First-principles data

The (111) surface of GdPt3 (Pm-3m) (4.7 Å film) was studied in r2SCAN, where its calculated band gap equals 0.0 eV.
ordered Hf$_{0.25}$Ti$_{0.75}$N (#123) was studied in PBE, where its calculated band gap equals 0.0 eV.
CsCdI$_3$ (#221) was studied in WC, where its calculated band gap equals 0.0 eV.
Within PBE+D3, Si$_2$GeN$_4$ (#11) is found to have a calculated band gap of 3.4 eV.
Within r²SCAN+D3(BJ), a 2D sheet of ordered In$_{0.5}$Ga$_{0.5}$S$_{0.5}$Se$_{0.5}$ (#160) (N = 3 layers) is found to have a calculated band gap of 1.4 eV.
Within LDA, TaMo4 (Fmmm) is found to have a calculated band gap of 0.0 eV.
Within HSE06, the (110) face of ordered Ge$_{0.5}$Si$_{0.5}$O$_2$ (#20) (t$_{film}$ = 5.1 Å) is found to have a calculated band gap of 5.9 eV.
NaAgGa$_2$Br$_8$ (#38) was studied in r²SCAN+D3(BJ), where its calculated band gap equals 3.2 eV.
ordered Cd$_{0.2}$Zn$_{0.8}$Se (#119) was studied in LDA, where its calculated band gap equals 0.8 eV. Experiment gives Cd0.2Zn0.8Se (alloy, zincblende, F-43m) a band gap of 2.37 eV (film, 300 K, spectroscopic ellipsometry).
The (100) face of AgCuIn$_2$S$_4$ (#82) (t$_{film}$ = 11.2 Å) was studied in HSE06, where its calculated band gap equals 1.8 eV.
Within vdW-DF-cx, a 2D sheet of α-GeS (N = 5 layers) is found to have a calculated band gap of 1.4 eV. Measurements on GeS (Pnma) find a band gap of 1.6 eV (nanostructure, 60 layers, absorption edge).
Within PBEsol, ordered Cd$_{0.4}$Hg$_{0.2}$Zn$_{0.4}$Se$_{0.6}$S$_{0.4}$ (#8) is found to have a calculated band gap of 0.6 eV.
The (11$\bar{2}$0) face of ordered Mg$_{0.5}$Zn$_{0.5}$S$_{0.75}$Se$_{0.25}$ (#156) (t$_{film}$ = 5.9 Å) was studied in r²SCANh, where its calculated band gap equals 3.8 eV.
Within HSEsol, the (001) face of B1 SrS (t$_{film}$ = 17.7 Å) is found to have a calculated band gap of 3.2 eV. In experiments on bulk SrS (Fm-3m), the band gap is 4.1 eV (298 K).
The (0001) face of alpha-quartz GeO$_2$ (#154) (t$_{film}$ = 5.7 Å) was studied in r²SCAN+D3(BJ), where its calculated band gap equals 2.4 eV. In experiments on bulk GeO2 (hexagonal, quartz type, P3121), the band gap is 6.6 eV.
The (100) face of ε-Ag$_3$Sn (t$_{film}$ = 9.8 Å) was studied in PBEsol, where its calculated band gap equals 0.0 eV. Experimentally, bulk Ag3Sn (Pmmn) has a band gap of 0 eV (a metal, no gap).